[WC] MoGeSi (space group P4/mmm), +1.5% biaxial strain in the (001) plane: near-Fermi-level density of states (DOS, window half-width ≈ 0.2 eV) = 0.136 states/eV per atom
[DFT-PBEsol] monoclinic MgSb2 (space group P21/m, no. 11): near-Fermi-level density of states (DOS, window half-width ≈ 0.2 eV) = 0.330 states/eV per atom
[DFT-PBE] cubic manganese nickel nitride (space group Pm-3m, no. 221), -0.75% [001] uniaxial strain: near-Fermi-level density of states (DOS, window half-width ≈ 0.2 eV) = 1.005 states/eV per atom, spin polarization around the Fermi energy = 2.24 %, maximum site-projected spin moment = 2.202 Bohr magnetons
[PBEsol+SOC] hexagonal ordered NiAs0.5Sb0.5 (space group P-6m2, no. 187), at 6 GPa: near-Fermi-level density of states (DOS, window half-width ≈ 0.2 eV) = 0.478 states/eV per atom, average electron speed at the Fermi level = 5.958 10⁵ m/s
[PW91] SnSi3C2Ge2 (space group Cmm2), at 7.5 GPa: near-Fermi-level density of states (DOS, window half-width ≈ 0.2 eV) = 0.193 states/eV per atom
[DFT-r2SCAN] rhombohedral ScTe2Sb3Se (space group R3m, no. 160) (remark: doubtful): near-Fermi-level density of states (DOS, window half-width ≈ 0.2 eV) = 0.110 states/eV per atom
[DFT-PBEsol] orthorhombic ordered PbGe0.5Si2.5 (space group Cmm2, no. 35), +1.6% [001] uniaxial strain (remark: doubtful): near-Fermi-level density of states (DOS, window half-width ≈ 0.2 eV) = 0.087 states/eV per atom
[rSCAN] tetragonal ZrNbCN (space group P4/mmm, no. 123): near-Fermi-level density of states (DOS, window half-width ≈ 0.2 eV) = 0.361 states/eV per atom, average electron speed at the Fermi level = 7.858 10⁵ m/s
[DFT-PBEsol] rhombohedral AsAlNSb (space group R3m, no. 160), in the InAlNSb lattice: near-Fermi-level density of states (DOS, window half-width ≈ 0.2 eV) = 0.442 states/eV per atom, average electron speed at the Fermi level = 6.417 10⁵ m/s, Drude ħω_p (rms average over x, y and z) = 4.978 eV, intraband plasma frequency ω_p (E ∥ ab) = 4.853 eV, intraband plasma frequency ω_p (E ∥ c) = 5.219 eV, ⟨ρλ⟩ (orientational average) = 14.11 10⁻¹⁶ Ω m²
[DFT-PBEsol] tetragonal Ge3C (space group P-4m2, no. 115): near-Fermi-level density of states (DOS, window half-width ≈ 0.2 eV) = 0.118 states/eV per atom
[DFT-PBE] orthorhombic VPtNi (space group Imm2, no. 44), -2% [100] uniaxial strain: near-Fermi-level density of states (DOS, window half-width ≈ 0.2 eV) = 0.745 states/eV per atom, average electron speed at the Fermi level = 3.928 10⁵ m/s, E_strained − E_unstrained = 5.065 meV per atom, uniaxial stress σ (positive in tension) = -6.834 GPa
[optB86b-vdW] trigonal PbGe7 (space group P3m1, no. 156): near-Fermi-level density of states (DOS, window half-width ≈ 0.2 eV) = 0.142 states/eV per atom
[DFT-r2SCAN] hexagonal ScB3N4 (space group P-6m2, no. 187): near-Fermi-level density of states (DOS, window half-width ≈ 0.2 eV) = 0.132 states/eV per atom
[DFT-PBEsol] CdSiAs2 (space group R3m), -1.2% biaxial strain in the (0001) plane: near-Fermi-level density of states (DOS, window half-width ≈ 0.2 eV) = 0.308 states/eV per atom, E_strained − E_unstrained = 2.140 meV per atom, half-trace of the in-plane stress tensor (compression negative) = -1.161 GPa
[PBEsol+D3] cubic elemental antimony (space group Fm-3m, no. 225): near-Fermi-level density of states (DOS, window half-width ≈ 0.2 eV) = 0.673 states/eV per atom, average electron speed at the Fermi level = 14.39 10⁵ m/s
[DFT (LDA)] trigonal CuAu2In3 (space group P3m1, no. 156): near-Fermi-level density of states (DOS, window half-width ≈ 0.2 eV) = 0.370 states/eV per atom
[DFT-PBEsol] trigonal Ge2SbGaTe5 (space group P3m1, no. 156), biaxial ε_∥ = -1.5%, (0001) plane: near-Fermi-level density of states (DOS, window half-width ≈ 0.2 eV) = 0.328 states/eV per atom
[r²SCAN+rVV10] trigonal TiPtSSe3 (space group P3m1, no. 156) (remark: doubtful): near-Fermi-level density of states (DOS, window half-width ≈ 0.2 eV) = 0.199 states/eV per atom
[DFT-PBEsol] Ta3MoS6 (space group R3) (remark: doubtful: the average over energy may be far from the value at the Fermi level itself, and can even change the other way): near-Fermi-level density of states (DOS, window half-width ≈ 0.2 eV) = 0.553 states/eV per atom
[r²SCAN+rVV10] monoclinic MoPd3Si4 (space group Pm, no. 6), at 8 GPa: near-Fermi-level density of states (DOS, window half-width ≈ 0.2 eV) = 0.371 states/eV per atom
[DFT-PBE] CoCuGa6 (space group P-6m2) (remark: doubtful): near-Fermi-level density of states (DOS, window half-width ≈ 0.2 eV) = 0.428 states/eV per atom
[DFT-r2SCAN] rhombohedral Hf3Nb3SnSb (space group R3, no. 146): near-Fermi-level density of states (DOS, window half-width ≈ 0.2 eV) = 1.139 states/eV per atom
[PBE+SOC] cubic niobium(III) nitride (space group Fm-3m, no. 225): near-Fermi-level density of states (DOS, window half-width ≈ 0.2 eV) = 0.525 states/eV per atom, average electron speed at the Fermi level = 7.910 10⁵ m/s
[DFT-r2SCAN] trigonal TiSeS (space group P3m1, no. 156) (remark: doubtful): near-Fermi-level density of states (DOS, window half-width ≈ 0.2 eV) = 0.137 states/eV per atom
[DFT-PBEsol] AuCuAl4 (space group I422): near-Fermi-level density of states (DOS, window half-width ≈ 0.2 eV) = 0.339 states/eV per atom
[DFT-PBE] Ag2CuSn (space group P-6m2), at 4 GPa: near-Fermi-level density of states (DOS, window half-width ≈ 0.2 eV) = 0.322 states/eV per atom
[WC] gold: near-Fermi-level density of states (DOS, window half-width ≈ 0.2 eV) = 0.288 states/eV per atom, average electron speed at the Fermi level = 13.26 10⁵ m/s, Drude ħω_p (rms average over x, y and z) = 8.870 eV, ⟨ρλ⟩ (orientational average) = 8.431 10⁻¹⁶ Ω m² [observed: plasma energy 9.03 eV (by Drude fit to optical constants)]
[r²SCAN+rVV10] trigonal B2NP (space group P-3m1, no. 164): near-Fermi-level density of states (DOS, window half-width ≈ 0.2 eV) = 0.090 states/eV per atom
[DFT-PBE] hexagonal VMoN2 (space group P-6m2, no. 187), in the TiMoN2 lattice: near-Fermi-level density of states (DOS, window half-width ≈ 0.2 eV) = 0.506 states/eV per atom, average electron speed at the Fermi level = 3.978 10⁵ m/s
[DFT-PBEsol] TiPtSTe3, 2D form, strained -1.5% along both in-plane axes: near-Fermi-level density of states (DOS, window half-width ≈ 0.2 eV) = 0.296 states/eV per atom, E_strained − E_unstrained = 4.230 meV per atom, average in-plane stress (tensile positive) = -1.073 N/m
[rSCAN] orthorhombic GeSiCSn (space group Pmm2, no. 25), at 5 GPa: near-Fermi-level density of states (DOS, window half-width ≈ 0.2 eV) = 0.241 states/eV per atom, average electron speed at the Fermi level = 8.995 10⁵ m/s
[DFT (LDA)] trigonal TaVN2 (space group P3m1, no. 156), -3% (0001) biaxial strain, out-of-plane dimension fixed: near-Fermi-level density of states (DOS, window half-width ≈ 0.2 eV) = 0.374 states/eV per atom, average electron speed at the Fermi level = 2.555 10⁵ m/s